- InGa2Sb3 (I-4m2, no. 119): DFT-LDA bulk modulus B0 52 GPa
- BiSbAs2SeTe5 (Cm, no. 8): PBE+D3(BJ) mass density 6.759 g/cm3, mean NN distance 2.846 angstrom, lattice parameter a 19.84 angstrom, unit-cell parameter b 4.147 angstrom, cell parameter along the c axis 7.192 angstrom, interaxial angle β in the conventional cell 96.16 deg
- ordered GaSb0.75As0.25 (P-43m, no. 215): DFT (PBEsol) mass density 5.517 g/cm3, mean NN distance 2.554 angstrom, lattice parameter a 6.004 angstrom, average distance between As and its 4 nearest neighbours 2.507 angstrom, average distance between Sb and its 4 nearest neighbours 2.632 angstrom
- MgW (Cmmm, no. 65), (1 0 0) surface plane, 11.8-Å-thick slab: DFT-LDA electronic density of states near the Fermi level (within about 0.2 eV) 0.774 states/eV per atom
- magnesium plumbide (Fm-3m, no. 225), aluminum on the lead site (AlPb), 25% Al-doped: DFT (PBE) electronic density of states near the Fermi level (within about 0.4 eV) 0.277 states/eV per atom
- Ti3NbC2 (Imm2, no. 44): r2SCAN meta-GGA lattice parameter a 6.105 angstrom, unit-cell parameter b 6.129 angstrom, cell parameter along the c axis 8.659 angstrom
- Mn2CoNi (P4/mmm, no. 123), (1 1 0) surface plane, 8.1-Å-thick slab: PW91 magnetization M 2.11 μB/atom
- KYS2 (R-3m), (11-20) surface, 6.1 Å film: DFT (PBE) mean NN distance 2.780 angstrom, z_max − z_min of the slab's atomic positions 4.534 angstrom, shortest interatomic distance 2.591 angstrom
- Ru3Cu (P-6m2), (11-20) surface, 8.1 Å film: DFT (PBE) E_surf 2.80 J/m²
- Au4O3S3 (C2, no. 5): DFT-LDA (remark: doubtful) average electronic part of the relative permittivity 14.04, polarization-averaged long-wavelength refractive index 3.748
- Na3LiTa4O12 (R32, no. 155): DFT (PBEsol) average volume per atom 11.6 Å³/atom
- GeSSe (P2/m), sheet, 1 layer: r2SCAN meta-GGA EA 5.79 eV
- orthorhombic calcium chloride (Pnnm, no. 58): MACE-MPA-0+D3(BJ) (machine-learned potential) formation energy -2.65 eV/atom; vs observed: formation enthalpy = -795.1 kJ/mol (298 K, Kubaschewski thermochemical tables)
- SnSiGe2 (P3m1), (11-20) surface, 8.2 Å film, hydrogen-capped: r2SCAN meta-GGA ionization potential 4.84 eV
- Zn5S4Te (I-4m2), (100) surface, 5.9 Å film: PET-OMat-S+D3(BJ) (machine-learned potential) (remark: doubtful: the cells may differ in a second way, such as a distortion that only some of them made, so their differences needn't come from the stated change) E_surf 0.61 J/m²
- SnCuO2 (P4mm), sheet, 3 layers: PBE+D3(BJ)+U (remark: doubtful: the k-mesh, or the interpolation on it, may be too coarse) work function Φ 5.22 eV
- Hg3ZnSe2Te2 (P1, no. 1): DFT (PBEsol) calculated electronic gap between occupied and empty levels 0.015 eV
- InCu3O2 (P2, no. 3): MACE-MPA-0 (machine-learned potential) formation energy -0.52 eV/atom
- Bi4PO4Cl (C2/m, no. 12): DFT (PBEsol) shortest interatomic distance 2.200 angstrom
- AgCuAl (Imm2, no. 44): DFT-LDA electronic density of states near the Fermi level (within about 0.4 eV) 0.234 states/eV per atom
- LiCuIn2Se4 (I-4, no. 82), titanium on the indium site (TiIn) (site 1 of 2), 12.5% Ti-doped: DFT (PBEsol) total spin moment per cell 0.926 μB, maximum atom-resolved spin moment 0.601 μB
- MnAlGe, (001) film, about 12 Å thick, with Mg for the outermost Al: DFT (PBEsol) mean NN distance 2.547 angstrom, vertical distance between the top and bottom atoms 9.914 angstrom, dNN between a substituted site and the rest of the film 2.764 angstrom
- cubic strontium disilicide, (0 0 1) surface plane, 9.8-Å-thick slab: revPBE calculated band gap 0.00 eV; vs observed: bulk SrSi2 (SrSi2 type, P4332): band gap = 0.04 eV (thermal gap from carrier density at 180-300 K, Hall carrier density)
- CaZrNP (R3m, no. 160), (11-20) surface plane, 3.5-Å-thick slab: BLYP calculated min. direct gap 1.791 eV
- PbCdS2 (R-3m, no. 166), (10-10) surface plane, 3.5-Å-thick slab: PBE+D3(BJ) EA 3.66 eV
- Cu2Al3 (R-3m), (10-11) surface, 7.3 Å film: DFT (PBE) mean NN distance 2.517 angstrom, z_max − z_min of the slab's atomic positions 6.130 angstrom, shortest interatomic distance 2.451 angstrom
- LaCoAl4 (Pmma): PET-OMat-S (machine-learned potential) average volume per atom 18.3 Å³/atom; vs observed: volume = 18.40 Å³/atom (diffraction)
- Ga4AlAsPSb3 (P1): PET-MAD-S 1.6+D3(BJ) (machine-learned potential) bulk modulus B0 60 GPa
- PbCdSSe (R3m, no. 160), (11-20) surface plane, 10.4-Å-thick slab: HSE06 hybrid DFT calculated band gap 2.26 eV
- InGaSe2, sheet: HSE06@PBE (remark: doubtful) ionization potential 6.34 eV
- V3Mn3Sn2 (P-6m2, no. 187): PET-OMat-S (machine-learned potential) elastic modulus C44 53.81 GPa, isotropic Poisson ratio (VRH) 0.286, longitudinal wave velocity of the polycrystalline aggregate 4.706 km/s, polycrystalline transverse sound velocity 2.576 km/s, Debye temperature from elastic wave velocities 350.4 K
- ilmenite-type manganese metagermanate, antimony on the germanium site (SbGe), site fraction 1/8: vdW-DF-cx+U total spin moment per cell 0.927 μB, maximum atom-resolved spin moment 4.642 μB